Calculated properties

Cd₅S₂Te₄Zn (Cm), +3% (001) biaxial strain, out-of-plane dimension fixed
functional: PBEsol
hole effective mass (harmonic mean over directions): 0.150 m_0
half-trace of the in-plane stress tensor (compression negative): 2.877 GPa

Cr2O3 (Immm), spins parallel
functional: HLE17
net spin moment: 1.20 Bohr magnetons per atom

Ca₃GaIn₂Mg₃ (P-62m)
functional: r2SCAN
remark: doubtful
density of states within about 0.2 eV of the Fermi energy: 0.488 states/eV per atom

Ca2B2SiO7 (P-421m), +2% uniaxial strain along [100]
functional: G0W0+BSE
BSE refractive index at 589 nm: 1.761

ordered Zn₁.₅Cd₀.₅GaNO₂ (P1), -0.75% strain applied along the [100] axis
functional: HSE06
calculated band gap: 2.21 eV

TaTiRu2 (P4/mmm)
functional: RPA@r2SCAN
E_f: -0.58 eV per atom

Al₅Mo (P321)
functional: HSE06
V/N: 15.2 Å^3/atom
measured: volume 15.45 Å³/atom (diffraction)

ordered CdS₀.₂₅Se₀.₅Te₀.₂₅ (P-4m2), uniaxial strain ∥ [001]: +1%, transverse dimensions constant
functional: PBEsol
calculated band gap: 0.38 eV